With GGA-PBE, we obtain for SiGe (space group No. 8) a volume of 22.0 Å³ per atom.

With PET-OMAD-S (machine-learned potential), we obtain for SiO2 (space group No. 139) a volume of 17.7 Å³ per atom. In experiments on SiO2 (P3121), the volume is 12.58 Å³/atom (diffraction).

Calculations on MgZn2O3 (space group P3m1) with rigid-ion Morse (force field) yield a volume of 11.8 Å³ per atom.

Calculations on BaLaBiCl8 (space group No. 5) (-1% uniaxial strain along [010]) with GGA-PBEsol yield a volume of 25.6 Å³ per atom.

Calculations on ZrHfMo4N6 (space group P-3m1) (-2% uniaxial strain along [0001]) with GGA-PBEsol yield a volume of 10.3 Å³ per atom.

With r2SCAN meta-GGA, we obtain for Mo3Ni (space group No. 221) a volume of 14.3 Å³ per atom.

Calculations on CSi7 (space group No. 8) (+1.5% biaxial strain in the (001) plane) with PET-OMat-S (machine-learned potential) yield a volume of 17.9 Å³ per atom.

Calculations on Ti3Sn (space group Cmcm) (+2% uniaxial strain along [010]) with PET-OMat-S (machine-learned potential) yield a volume of 18.1 Å³ per atom.

With PBE+U, we obtain for Rb2CrMnF10 (space group No. 26) a volume of 16.8 Å³ per atom.

Calculations on Zn2SnGeN4 (space group No. 7) (+1.5% uniaxial strain along [001]) with PET-MAD-S 1.6 (machine-learned potential) yield a volume of 12.5 Å³ per atom.

With PET-OMAD-S+D3(BJ) (machine-learned potential), we obtain for defect chalcopyrite HgAl2S4 (at 2 GPa) a volume of 20.3 Å³ per atom. Experimentally, HgAl2S4 (I-4) at ambient pressure has a volume of 22.07 Å³/atom (diffraction).

Calculations on Pb2ZrHfO6 (space group No. 123) with GGA-PBEsol yield a volume of 14.0 Å³ per atom.

Calculations on NiSi2 (space group No. 225) (-2.4% uniaxial strain along [001]) with LAK yield a volume of 13.2 Å³ per atom. Experiment gives unstrained NiSi2 (Fm-3m) a volume of 13.17 Å³/atom (diffraction).

Calculations on Co3Ag (space group No. 47) (-1.5% biaxial strain in the (001) plane) with GGA-PBEsol yield a volume of 12.0 Å³ per atom.

Calculations on WNbAlN3 (space group P-6) with GGA-PBE yield a volume of 10.9 Å³ per atom.

Calculations on AuAg9In2 (space group No. 65) with PET-MAD-S 1.6 (machine-learned potential) yield a volume of 18.1 Å³ per atom.

Calculations on CsCl-type NiBe with r2SCAN meta-GGA yield a volume of 8.7 Å³ per atom.

Calculations on Ge3Si5 (space group No. 25) (+3% biaxial strain in the (001) plane) with AM05 yield a volume of 21.9 Å³ per atom.

Calculations on Rh2O3(II)-type In2O3 with SevenNet-0 (machine-learned potential) yield a volume of 12.9 Å³ per atom. When In2O3 (R-3c) is measured, the volume is 12.61 Å³/atom (diffraction).

Calculations on TiZr2O6 (space group Immm) with PET-OMat-S+D3(BJ) (machine-learned potential) yield a volume of 10.4 Å³ per atom.

With GGA-PBEsol, we obtain for Cs2LiInBr6 (space group No. 225) (at 1.5 GPa) a volume of 29.6 Å³ per atom.

Calculations on cubic BAs (space group F-43m) with PBE+D3 yield a volume of 13.7 Å³ per atom. In experiments on it, the volume is 13.63 Å³/atom (diffraction).

With GGA-PBEsol, we obtain for InGa2BN4 (space group No. 8) a volume of 10.8 Å³ per atom.

With GGA-PBEsol, we obtain for hcp Zn (space group No. 194) a volume of 14.0 Å³ per atom. As measured, it has a volume of 15.21 Å³/atom (diffraction).

With GGA-PBEsol, we obtain for CdHg2Te3 (space group No. 5) (+1.5% uniaxial strain along [100]) a volume of 30.2 Å³ per atom.

Calculations on B2 TiRu with AM05 yield a volume of 14.1 Å³ per atom. Measurements on it find a volume of 14.47 Å³/atom (diffraction).

Calculations on TaVSe5 (space group I4mm) (at 2 GPa) with MACE-MPA-0 (machine-learned potential) yield a volume of 35.6 Å³ per atom.

Calculations on LiZn2InS4 (space group No. 121) (at 0.5 GPa) with GGA-PBE yield a volume of 21.4 Å³ per atom.

With GGA-PBEsol, we obtain for Hf5CuSn3 (space group No. 193) (+2.4% uniaxial strain along [0001]) a volume of 20.2 Å³ per atom.

Calculations on face-centered cubic Pd (at 2.5 GPa) with PET-MAD-S 1.6 (machine-learned potential) yield a volume of 14.7 Å³ per atom. As measured, Pd (Fm-3m) at ambient pressure has a volume of 14.71 Å³/atom (diffraction).

With DFT-LDA, we obtain for Ta2NbN3 (space group No. 155) (+1.6% biaxial strain in the (10-10) plane) a volume of 10.7 Å³ per atom.

With PET-OMat-S (machine-learned potential), we obtain for SnSi5C6 (space group No. 156) (+2% uniaxial strain along [0001]) a volume of 11.6 Å³ per atom.